DFT results

orthorhombic intermetallic Co3Pt5 [Cmmm, No. 65], spins ferromagnetic; DFT (r2SCAN); cell length c 3.811 Å; volumetric mass density 17.12 g/cm³; nearest-neighbor distance averaged over all atoms 2.654 Å
tetragonal intermetallic MnPd [P4/mmm, No. 123]; DFT-PBEsol (remark: not the ground state; doubtful); cell length c 3.400 Å; vs lab value: a = 2.877, c = 3.585 Å (diffraction)
tetragonal Cu2HgSnS4 (copper mercury tin sulfide) [I-42m, No. 121], -3% uniaxial strain along [100]; DFT (r2SCAN); cell length c 11.06 Å; volumetric mass density 5.622 g/cm³; nearest-neighbor distance averaged over all atoms 2.352 Å; smallest first-neighbour distance of copper 2.302 Å; maximum distance from Cu to its first-shell neighbors 2.304 Å; mean ε_trans 1.236 %; vs lab value: unstrained Cu2HgSnS4 (stannite, I-42m): a = 5.566, c = 10.88 Å (300 K); unstrained Cu2HgSnS4 (tetragonal, I-42m): density = 5.66 g/cm³ (X-ray density)
trigonal ordered Sn0.4375Ge0.4375Si0.125 [P3m1, No. 156], -3% biaxial strain in the (10-10) plane; DFT (r2SCAN); cell length c 27.18 Å; volumetric mass density 5.487 g/cm³; nearest-neighbor distance averaged over all atoms 2.509 Å; smallest first-neighbour distance of silicon 2.352 Å; maximum distance from Si to its first-shell neighbors 2.598 Å; ε_⊥ (normal to the (10-10) plane) 1.714 %